DFT results

With r2SCAN, we obtain for Tl2CuBrF3 (space group #41) a spin polarisation of a current along its best direction of 0.0 %, a largest altermagnetic splitting of 0.00 eV, a mean altermagnetic splitting of 0.000 eV and a lead of the best altermagnetic order over the best other of -7.3 meV per magnetic atom.
Calculations on LaMgSi2 (space group #141) with PBE yield a net magnetic moment of 0.00 μB/atom.
With PBE, we obtain for VIr2 (space group #71) a shear modulus of 148.7 GPa and a Young's modulus of 383 GPa.
With HSE06, we obtain for CaTa2S4 (space group Pnnm) a theoretical least direct gap of 1.32 eV.
With PBE, we obtain for Na4Be7P6 (space group C2) a net magnetic moment of 0.00 μB/atom.
Calculations on Ni3V2S6 (space group #148) with r2SCAN yield a density of 4.61 g/cm³ and a cohesive energy of 4.53 eV/atom.
With r2SCAN, we obtain for MgReH9 (space group #174) a formation energy of -0.13 eV/atom.
With a study of an altermagnet's splitting in HSE06 (with r²SCAN+U's k-mesh correction), we obtain for LiCoO2 (space group #33) (remark: from a coarse k-mesh) a mean altermagnetic splitting in HSE06 of 0.026 eV.
With r²SCAN+rVV10, we obtain for GdPtCu4 (space group #216) a volume of 14.2 Å³/atom.
With LDA, we obtain for K2ZnF4 (space group #227) (compare: structure) a volume in LDA of 16.11 Å³ per atom and a formation energy in LDA of -2.702 eV per atom. In experiments on K2ZnF4 (I4/mmm), the volume is 15.42 Å³/atom (diffraction).
Calculations on CoSb2O3Br2 (space group #2) with r²SCAN+U+rVV10 yield a formation energy of -1.23 eV/atom.
Calculations on Ta2W4GeB (space group #47) with r2SCAN yield a net magnetic moment of 0.00 μB/atom.
Calculations on CoCrO(PO4) (space group #15) (transition: Néel) with r²SCAN+U fit to orders, Monte Carlo yield a Néel temperature by the fit to orders of 71 K.
With HSEsol, we obtain for Na2TiN2 (space group #122) a net magnetic moment of 0.00 μB/atom.
With r2SCAN, we obtain for Zr2ZnSb3 (space group #115) a volume of 22.6 Å³/atom.
Calculations on Ba2BeB6O12 (space group #121) with r2SCAN yield a density of 3.10 g/cm³, an energy above competing phases of 160 meV/atom and a cohesive energy of 6.47 eV/atom.
Calculations on Fe2In2O5(OH)2 (space group #164) with r2SCAN yield a volume of 11.3 Å³/atom.
With PBE, we obtain for Li4Au3I13 (space group #195) a density of 2.69 g/cm³, an energy above competing phases of 50 meV/atom and a cohesive energy of 2.12 eV/atom.
With HSEsol, we obtain for NaScSe2 (space group #166) a theoretical band gap of 2.09 eV.
With HSE06, we obtain for RbNaO (space group Pnma) a theoretical least direct gap of 4.02 eV.
With r2SCAN, we obtain for LaRuAsO (space group P4/nmm) a net magnetic moment of 0.00 μB/atom.
With r2SCAN, we obtain for Li2CaHfO4 (space group #119) a volume of 11.7 Å³/atom.
Calculations on SmPd6In (space group #123) with r2SCAN yield a volume of 16.9 Å³/atom.
With r²SCAN+rVV10, we obtain for Hg2TeS (space group P3221) a formation energy of -0.17 eV/atom.
Calculations on RuSbS (space group P21/c) with PBE yield a density of 7.51 g/cm³, an energy above competing phases of -50 meV/atom and a cohesive energy of 4.61 eV/atom. In experiments on it, the density is 7.76 g/cm³ (arsenopyrite type, 298 K, X-ray density).
With r2SCAN, we obtain for Co2InTeSe2 (space group I-4m2) a volume of 25.4 Å³/atom.
Calculations on Mn2Zn2As2Te (space group I-4m2) with r²SCAN+rVV10 yield a volume of 22.1 Å³/atom.
With r2SCAN, we obtain for LaRhIn2 (space group #63) a net magnetic moment of 0.00 μB/atom.
With r2SCAN, we obtain for GdAu2 (space group P6/mmm) a shear modulus of 16 GPa and a Young's modulus of 44 GPa.
Calculations on Cr2TaO6 (space group P42/mnm) with r²SCAN+U yield a density of 6.77 g/cm³, an energy above competing phases of 16 meV/atom and a states at Fermi level of 0.22 per eV per atom.
With r²SCAN+rVV10, we obtain for BiVI5Br (space group #9) a formation energy of -0.65 eV/atom.
With PBE, we obtain for LiI (space group C2/c) a density of 2.83 g/cm³ and a cohesive energy of 2.67 eV/atom. Experiment gives LiI (Fm-3m) a density of 4.06 g/cm³ (298 K) and a cohesive energy of 128 kcal/mol (six-coordinate structure).